Benchmark for Cu4NiSi2S7 (C2)

Volume
- calculated, r2SCAN meta-GGA: 17.33 Å³/atom
- calculated, DFT (PBEsol): 16.98 Å³/atom
- calculated, DFT (PBE): 17.71 Å³/atom
- calculated, PET-OMat-S (machine-learned potential): 17.62 Å³/atom
- expt.: 17.69 Å³/atom (diffraction)